Simulation summary

compound	symmetry	system	method	remark	result	experiment
KGaO2	I-42d	-	DFT (LDA)	-	calculated Eg (direct) 3.137 eV	-
CuBC4N4	P-43m	-3% [001] uniaxial strain	HSEsol	-	calculated Eg (direct) 4.981 eV; E_strain 0.634 meV/atom; stress along the uniaxial loading direction (positive for tension) -0.418 GPa	-
27R-SiC	-	(0001) biaxial strain, ε = -1.6%	DFT-HSE06	-	calculated Eg (direct) 4.202 eV	unstrained SiC (3C, F-43m): smallest direct gap 6.0 eV (298 K)
Ga2CuLiSe4	I-4	+1.5% [110] uniaxial strain	TASK	-	calculated Eg (direct) 1.866 eV	-
YAl2Ga2N5	R3m	-	DFT-PBEsol	-	calculated Eg (direct) 2.033 eV	-
chalcopyrite AlCuSe2	-	+0.75% [110] uniaxial strain	TASK	-	calculated Eg (direct) 2.220 eV	unstrained AlCuSe2 (chalcopyrite, I-42d): band gap 2.71 eV
CsKAgSb	P21/m	-2.4% biaxial strain in the (001) plane	DD-r²SCANH	-	calculated Eg (direct) 2.062 eV	-
ZnMg5O6	Amm2	-	DFT-PBEsol	-	calculated Eg (direct) 2.921 eV	-
Cd4Hg2Se2TeS3	C2	at 4 GPa	DSH+SOC	-	calculated Eg (direct) 1.358 eV	-
ZnSrF4	I4_1/a	-	DFT-PBEsol	-	calculated Eg (direct) 5.129 eV	-
CsAuTe	Cmcm	-	r²SCAN0	-	calculated Eg (direct) 3.502 eV	-
GaAl2ScN4	Pmm2	-	r²SCANh	-	calculated Eg (direct) 3.800 eV	-
LaLiO2	R-3m	-	DFT-HSE06	-	calculated Eg (direct) 4.858 eV	-
RbCsHOCl	P1	(001) in-plane biaxial strain of +1.5%, no out-of-plane cell relaxation	DFT-HSE06	-	calculated Eg (direct) 4.663 eV	-
ScBiSb2Se2Te4	Pm	+1.5% biaxial strain in the (010) plane, other dimensions held	HSE06+D3(BJ)	-	calculated Eg (direct) 1.247 eV	-
Al2GaSc2N5	R-3m	-	DFT-PBEsol	-	calculated Eg (direct) 1.535 eV	-
B2NP	P-4m2	+1% uniaxial strain along [001]	DFT-HSE06	-	calculated Eg (direct) 1.494 eV	-
Sn2TiBa3O9	P-3m1	-	TASK	-	calculated Eg (direct) 3.899 eV	-
SnGeSi4	P3m1	uniaxially strained by +1.6% along [0001], zero transverse strain	DFT-HSE06	doubtful	calculated Eg (direct) 0.519 eV	-
PbMgZn2Se2Te2	Cm	-	DFT-HSE06	-	calculated Eg (direct) 2.219 eV; mh* (harmonic average over directions) 0.885 m0	-
TiTeSe4	C2/m	-	HSE06+D3(BJ)	-	calculated Eg (direct) 0.280 eV	-
AlInS3	Cmc2_1	-	DFT (LDA)	-	calculated Eg (direct) 1.963 eV	-
ZnCdMg4O6	P-3m1	-	DFT-HSE06	-	calculated Eg (direct) 3.861 eV	-
AlSb	P4_2/mnm	-	LC-ωPBE	-	calculated Eg (direct) 5.492 eV	AlSb (zincblende, F-43m): smallest direct gap 2.3 eV (295 K, critical point E0, electroreflectance)
BSeCl	Amm2	uniaxially strained by +2% along [010], zero transverse strain	HISS	-	calculated Eg (direct) 3.379 eV	-
Zn2CaPCl3	Pm	-	DD-PBE0	-	calculated Eg (direct) 3.591 eV	-
LiZnN	F-43m	-	DD-r²SCANH	-	calculated Eg (direct) 1.970 eV	band gap 1.91 eV (at an unstated temperature)
BeO	P4_2/mnm	under 2.5 GPa pressure	DFT-r2SCAN	-	calculated Eg (direct) 8.189 eV	BeO (wurtzite, P63mc) at ambient pressure: band gap 10.6 eV
InBa2SbO6	Fm-3m	-	DFT-HSE06	-	calculated Eg (direct) 2.711 eV	-
Kr	P6_3/mmc	under 3 GPa pressure	DFT (LDA)	-	calculated Eg (direct) 7.117 eV	Kr (solid, Fm-3m) at ambient pressure: band gap 11.6 eV (single crystal)
Ge2BiSbSe5	Cm	-	DFT-HSE06	-	calculated Eg (direct) 0.557 eV; mh* (harmonic average over directions) 0.247 m0	-
Ge2STe	Cm	(100) biaxial strain, ε = +1%	DFT (LDA)	-	calculated Eg (direct) 0.349 eV	-